| Crystal | Symmetry | Case | Method | Remark | Result | experiment |
|---|---|---|---|---|---|---|
| platinic oxide | - | nanosheet | GGA-PBEsol | - | electron affinity 5.18 eV | - |
| AlGaScN₃ | P3m1 | - | GGA-PBEsol | doubtful | mean electronic relative permittivity 6.039 | - |
| rock salt potassium bromide | - | - | TPSS | - | Poisson's ratio (Hill average) 0.256; longitudinal speed of sound in a polycrystal 2.896 km/s; transverse speed of sound in a polycrystal 1.659 km/s; elastic Debye temperature 162.6 K | Poisson's ratio 0.282 (isotropic average of measured elastic constants), longitudinal speed of sound 3.08 km/s (at 298 K), transverse speed of sound 1.695 km/s (isotropic speed), Debye temperature 172 K (NaCl structure, from elastic constants, near 0 K) |
| Al₂Ta₃Ti₃C₄ | P3m1 | - | rVV10 | - | density of states within about 0.4 eV of the Fermi level 0.354 states/eV per atom | - |